Computed values

- rhombohedral GaN (gallium mononitride) (#166): DFT-PBEsol atomic volume 11.9 A^3/atom [measured: GaN (P63mc): volume 11.52 Å³/atom (diffraction)]